Computed values

compound, symmetry, theory, result, measured
KIO4 (potassium metaperiodate), "I4_1/a, tetragonal", r2SCAN meta-GGA, ρ_calc 3.71 g/cm³; formation energy with respect to competing phases 78 meV atom⁻¹; cohesive energy Ec 3.00 eV/atom, "density = 3.62 g/cm³ (tetragonal, 298 K)"
B2 GdMg, Pm-3m, GGA-PBE, atomic volume 28.2 Å³/atom, volume = 27.96 Å³/atom (diffraction)